First-principles data

formula & symmetry & system & functional & remark & result & measured \\
\hline
Hf2CrIn & Cmmm & - & MS0 & - & mean atomic volume 18.7 Å3/atom & - \\
Mg3Sc & P63/mmc & - & rev-vdW-DF2 & doubtful: the cell isn't fully relaxed & DOS within ~0.2 eV of EF 0.878 states/eV per atom & - \\
AgTeF6 & Fm-3m & - & vdW-DF-cx & - & bulk modulus K 46 GPa & - \\
YGaTe3 & Cmc2_1 & - & optB88-vdW & - & harmonic mean of the directional hole effective masses 0.329 mₑ & - \\
hexagonal CdTe & - & uniaxial [0001] strain of -1% & sX-LDA & - & calculated energy gap 1.40 eV & CdTe (P63mc): band gap 1.47 eV (film, UV-Vis absorption) \\
Sc2ZrN2 & Immm & - & TM & - & DOS within ~0.4 eV of EF 0.477 states/eV per atom & - \\
Cs2KSc3Te6 & C2/m & - & HISS & - & calculated energy gap 1.95 eV & - \\
2H-CuGaO2 & P63/mmc & - & HSE & - & calculated Eg (direct) 3.815 eV & CuGaO2 (Pna21): band gap 1.47 eV (powder, diffuse reflectance absorption edge) \\
Cu2Ge3S2Se3 & R3m & at 0.5 GPa & r²SCAN & - & lowest optical phonon frequency at Γ (imaginary shown as negative) -68.29 cm⁻¹ & - \\
YCoAl5 & P4/mmm & - & AM05 & - & mean atomic volume 16.8 Å3/atom & - \\
CaCdZn2S4 & Amm2 & - & r²SCAN & - & enthalpy of formation -1.18 eV atom⁻¹ & - \\
MoB3 & R-3m & - & r²SCAN & - & DOS within ~0.2 eV of EF 0.117 states/eV per atom; modulus of rigidity (Hill average) 233.2 GPa; E_VRH 547.3 GPa; elastic stiffness coefficient c11 626.8 GPa; elastic stiffness coefficient c12 101.4 GPa; elastic stiffness coefficient c13 160.9 GPa & - \\